DFT results

Q: What does DFT (PBEsol) give for Pt4GeSi3 (space group Pm, no. 6) ((100)-plane biaxial strain: -3.6%)?
A: The atomic volume is 14.8 Å3/atom.

Q: What does DFT (PBEsol) give for cubic diamond (C) (-1.5% uniaxial deformation along [110])?
A: The atomic volume is 5.6 Å3/atom.
When unstrained C (Fd-3m) is measured, the volume is 5.67 Å³/atom (283 K, diffraction).

Task: estimate the DFT (PBEsol) result for WAs2 (space group I4/mmm).
Answer: atomic volume 17.7 Å3/atom

Task: estimate the DFT (PBE) result for GeScSbSe2Te2 (space group I-4m2, no. 119) (+1.2% uniaxial deformation along [001]).
Answer: atomic volume 28.8 Å3/atom

Task: estimate the DFT (r2SCAN) result for MgCdHg8Se10 (space group P3m1, no. 156).
Answer: atomic volume 29.3 Å3/atom

Task: estimate the DFT (PBE) result for Cd5MgS6 (space group Cm, no. 8).
Answer: atomic volume 25.6 Å3/atom

Q: What does PET-OMat-S (machine-learned potential) give for Hf3WSi8 (space group Amm2, no. 38)?
A: The atomic volume is 15.8 Å3/atom.

Q: What does DFT (PBEsol) give for Cs2Te3 (space group Cmc21)?
A: The atomic volume is 42.6 Å3/atom.

Task: estimate the AM05 result for CO2 (space group P6222, no. 180) (at 12 GPa).
Answer: atomic volume 7.8 Å3/atom
As measured, CO2 (Pa-3) at ambient pressure has a volume of 14.82 Å³/atom (150 K, diffraction).

Task: estimate the DFT (r2SCAN) result for CdMnSe2 (space group Pm, no. 6).
Answer: atomic volume 27.0 Å3/atom

Q: What does vdW-DF-C09 give for ScAgBr4 (space group P2/m) (-1.6% uniaxial strain along [001])?
A: The atomic volume is 27.2 Å3/atom.

Q: What does PET-OMAD-S (machine-learned potential) give for Ga4AlP2As3 (space group R3m, no. 160) ((0001)-plane biaxial strain: +1%)?
A: The atomic volume is 22.0 Å3/atom.